DFT results

When CsRbS (space group P6_3/mmc) is calculated with HSEsol, the ΔE_f is -1.02 eV/atom.

We ran DFT-r2SCAN on Mg7Ag13 (space group P2/m) and found that its ΔE_f is -0.13 eV/atom.

When LuOF (space group P4/nmm) is calculated with DFT-PBE, the ΔE_f is -3.69 eV/atom.

When CaLa3C (space group Pm-3m) is calculated with DFT-r2SCAN, the ΔE_f is 0.02 eV/atom.

When Ge2SiO6 (space group Cmc2_1) is calculated with r2SCAN+rVV10, the ΔE_f is -2.16 eV/atom.

When Li2VO3 (space group C2/m) is calculated with r2SCAN+U, the ΔE_f is -2.46 eV/atom.

When LiH (space group P42/mnm) is calculated with DFT-PBE, the ΔE_f is -0.38 eV/atom. In experiments on LiH (Fm-3m), the formation enthalpy is -90.54 kJ/mol, or -0.4692 eV/atom (powder, 298.15 K, National Bureau of Standards evaluation of thermochemical measurements).

We ran DFT-r2SCAN on CuFeCr4Se8 (space group F-43m) and found that its ΔE_f is -0.73 eV/atom.

We ran r2SCAN+rVV10 on Te2Cl (space group C2/m) and found that its ΔE_f is -0.30 eV/atom.

When Li5InO4 (space group C2) is calculated with DFT-r2SCAN, the ΔE_f is -1.90 eV/atom.

When TlOH (space group R-3m) is calculated with rev-vdW-DF2, the ΔE_f is -0.81 eV/atom. When TlOH (phase not stated) is measured, the formation enthalpy is -57.1 kcal/mol (298 K).

We ran DFT-r2SCAN on AlPO4 (space group I-43m) and found that its ΔE_f is -2.83 eV/atom. Experimentally, AlPO4 (phase not stated) has a formation enthalpy of -1733.8 kJ/mol (single crystal, 298 K).

We ran r2SCAN+rVV10 on TlBiO2 (space group P2_1/m) and found that its ΔE_f is -1.07 eV/atom.

We ran DFT-PBE on CrPt6Ge (space group I-42m) and found that its ΔE_f is -0.24 eV/atom.

When LaSnF7 (space group Pmmn) is calculated with DFT-r2SCAN, the ΔE_f is -3.46 eV/atom.

We ran r2SCAN+rVV10 on Rb2AgVCl6 (space group C2/m) and found that its ΔE_f is -1.77 eV/atom.

When Y3AlO6 (space group Cmc2_1) is calculated with DFT-PBE, the ΔE_f is -3.43 eV/atom.

We ran r2SCAN+U on Li5Cr9O14 (space group Pm) and found that its ΔE_f is -2.21 eV/atom.

When KBrF6 (space group F-43m) is calculated with PBE0, the ΔE_f is -1.40 eV/atom.

We ran DFT-r2SCAN on Zn3WN4 (space group Pmn2_1) and found that its ΔE_f is -0.42 eV/atom.

When UPdSb (space group P63/mmc) is calculated with DFT-r2SCAN, the ΔE_f is -0.73 eV/atom.

We ran DFT-PBE on NbNi3 (space group Pmmn) and found that its ΔE_f is -0.31 eV/atom. Experiment gives NbNi3 (Pmmn) a formation enthalpy of -130 kJ/mol (give or take 0.049, by calorimetry).

When Cs2PaF7 (space group P63mc) is calculated with DFT-r2SCAN, the ΔE_f is -3.72 eV/atom.

We ran DFT-r2SCAN on Na3Pt2AuPb3 (space group P-62m) (no spin) and found that its ΔE_f is -0.28 eV/atom.

When Ti6PdCu2 (space group I4/mmm) is calculated with DFT-r2SCAN, the ΔE_f is -0.22 eV/atom.

When NaFeO2 (space group Pna2_1) is calculated with r2SCAN+U, the ΔE_f is -1.80 eV/atom. When it is measured, the formation enthalpy is -698.3 kJ/mol, or -1.809 eV/atom (orthorhombic, 298 K).

We ran DFT-r2SCAN on GdPd2Au2 (space group Cmmm) and found that its ΔE_f is -0.66 eV/atom.

We ran DFT-r2SCAN on ScPt4Cd (space group F-43m) and found that its ΔE_f is -0.74 eV/atom.

When FeOF (space group P2_1/c) is calculated with r2SCAN+U, the ΔE_f is -2.11 eV/atom.

When Ba5Re3O15Cl (space group P6_3cm) is calculated with DFT-r2SCAN, the ΔE_f is -2.59 eV/atom.

When Y2ScB4N (space group P6_3/mmc) is calculated with DFT-r2SCAN, the ΔE_f is -1.00 eV/atom.

We ran r2SCAN+U+rVV10 on Cr2SiO4 (space group Fddd) and found that its ΔE_f is -2.37 eV/atom.